Computed values

## MgPt₂In [I4/mmm], under biaxial strain of +1.5% in the (001) plane
DFT-r2SCAN results
lattice constant a: 4.246 Å
length of lattice vector c: 7.406 Å
crystal density: 13.17 g/cm^3
⟨d_NN⟩: 2.817 Å
minimum first-shell coordination distance d_min of Mg: 2.817 Å
maximum first-shell Mg–neighbour separation r_max: 3.002 Å

## 3R-Lu₂CCl₂, under 3 GPa
HSE06+D3(BJ) results
calculated minimum vertical band gap: 1.774 eV

## L12 AgCu₃
HSEsol results
lowest Γ-point phonon frequency excluding acoustic modes (imaginary reported as negative): 130.2 cm-1

## SnGe₇Si₄ [P1]
DFT-r2SCAN results
calculated band gap: 0.6 eV

## Sn₂TeSe₄S₂ [C2]
PBEsol+D3(BJ) results
highest phonon frequency at q = 0 for the cell used in the calculation: 290.2 cm-1
ΔE_mix vs. P3̄1m Sn₂TeS₆ and P3̄1m Sn₂TeSe₆: 3.771 meV atom⁻¹

## W₄VC₅ [P6̄m2]
HSEsol results
density of electronic states g(E) within roughly 0.2 eV on either side of the Fermi level: 0.219 states/eV per atom

## Pb₄SnSTe₄ [R3̄m]
DFT-r2SCAN results
remark: doubtful
electron effective mass: 0.15 m_e

## Mg₅HgS₂Te₄ [P3m1]
HISS results
calculated minimum vertical band gap: 1.836 eV

## CF-type CaAl₂O₄
r2SCAN+D3(BJ) results
static ε_r: 11

## YZr₂B₆ [P6/mmm]
OFR2 results
mean atomic volume: 11 Å³ per atom

## Fe₂Mn₃Ni [C2/m]
PBEsol+DMFT results
remark: not the ground state
maximum dynamically screened moment of a d shell in the paramagnetic state: 1.040 μB
maximum equal-time d-shell moment: 2.286 μB
effective mass enhancement: 2.086

## Rb₂AuCl [P4/mmm]
BEEF-vdW results
formation energy per atom: -1.2 eV atom⁻¹

## rhombohedral KNbO₃ [R3m], under biaxial strain of +1% in the (112̄0) plane
DFT-r2SCAN results
length of lattice vector c: 7.055 Å
crystal density: 4.531 g/cm^3
⟨d_NN⟩: 2.061 Å
minimum first-shell coordination distance d_min of O: 1.878 Å
maximum first-shell O–neighbour separation r_max: 2.196 Å
strain along the (112̄0) plane normal: -0.597 %
lab value: unstrained KNbO3 (orthorhombic, Amm2): density = 4.621 g/cm³ (single crystal)

## Mo₄Ir₃Rh [I4/mmm]
PET-OMAD-S (machine-learned potential) results
Voigt–Reuss–Hill shear modulus: 160.7 GPa
Young's modulus (Voigt–Reuss–Hill average): 406.7 GPa
highest phonon frequency at q = 0 for the cell used in the calculation: 207.8 cm-1
ΔE_mix vs. P4/mmm MoIr and P4/mmm MoRh: -3.612 meV atom⁻¹
Poisson's ratio (Hill): 0.265
longitudinal sound velocity v_l (polycrystalline): 5.741 km s⁻¹

## Hg₂Ge₂P₃Sb [C2]
PET-OMat-S+D3(BJ) (machine-learned potential) results
formation energy per atom: 0.1 eV atom⁻¹

## NiAgCu₂ [P2/m]
MS0 results
density of electronic states g(E) within roughly 0.2 eV on either side of the Fermi level: 0.553 states/eV per atom
avg. Fermi velocity v_F: 4.642 10⁵ m/s

## BiSb₃O₆ [Pc]
DFT-HSE06 results
remark: doubtful: it includes the strain energy of another functional's geometry
ΔE_mix vs. Pccn Bi₂O₃ and Pccn Sb₂O₃: -6.343 meV atom⁻¹

## Nb₄AsP₃ [C2], under biaxial strain of +0.75% in the (001) plane
PET-OMat-S (machine-learned potential) results
lowest Γ-point phonon frequency excluding acoustic modes (imaginary reported as negative): 142.9 cm-1

## Ag2ZnIn [R3m]
DFT-PBEsol results
lowest Γ-point phonon frequency excluding acoustic modes (imaginary reported as negative): 75.92 cm-1
ab-plane electron-phonon resistivity at 300 K: 8.002 μΩ cm
c-axis ρ_e-ph at 300 K: 9.945 μΩ cm
electron-phonon mass enhancement parameter λ: 0.437
mean free path of electrons at 300 K: 12.08 nm

## MgCdZn₃Se₅ [R3m]
DD-RSH-CAM results
calculated band gap: 2.6 eV

## Al4CN2O [I-42m], at 6 GPa
optB88-vdW results
mean atomic volume: 11 Å³ per atom

## Cu2CdSnSe3Te [Cm], -1% biaxial strain in the (010) plane
DFT-PBEsol results
E_strain: 1.532 meV atom⁻¹
average in-plane stress (σ_xx + σ_yy)/2 (tensile > 0): -0.949 GPa

## NaLiMgSe2 [P3m1]
vdW-DF2 results
formation energy per atom: -1.4 eV atom⁻¹

## HfZrS₄ [C2/m], uniaxial [010] strain of -3%
r2SCAN+D3(BJ) results
mean atomic volume: 23 Å³ per atom

## ZrNiCuAl [F4̄3m]
MACE-MPA-0 (machine-learned potential) results
bulk modulus B_0: 144 GPa

## Sc₃Pd₂Au [P4/mmm], in the unit cell of Sc₃Pd₂Ni
PBEsol+DMFT results
maximum dynamically screened moment of a d shell in the paramagnetic state: 0.020 μB
maximum equal-time d-shell moment: 0.745 μB
effective mass enhancement: 1.004

## BaSr₂ZnTe₄ [P2/m]
DFT-PBEsol results
electron effective mass: 0.10 m_e

## TaVGa [Imma]
DFT-r2SCAN results
lattice constant a: 4.945 Å
b: 5.049 Å
length of lattice vector c: 7.254 Å
crystal density: 11.06 g/cm^3
⟨d_NN⟩: 2.639 Å
minimum first-shell coordination distance d_min of V: 2.472 Å

## ZrNi₂Si₂ [I4/mmm], under biaxial strain of -2.25% in the (110) plane
r2SCAN+rVV10 results
mean atomic volume: 13 Å³ per atom
lab value: unstrained ZrNi2Si2 (I4/mmm): volume = 13.61 Å³/atom (diffraction)

## CsKAg₂Te₂ [P3̄m1]
DFT-r2SCAN results
formation energy per atom: -0.8 eV atom⁻¹

## Zr₂CN [Pnnm]
DFT-r2SCAN results
electron-phonon mass enhancement parameter λ: 0.613
mean free path of electrons at 300 K: 4.369 nm

## CaMg5Se6 [C2/m], -1% biaxial strain in the (100) plane
DFT-r2SCAN results
lowest Γ-point phonon frequency excluding acoustic modes (imaginary reported as negative): 98.73 cm-1
direction-averaged optical dielectric constant: 5.699
long-wavelength index of refraction (isotropic average): 2.387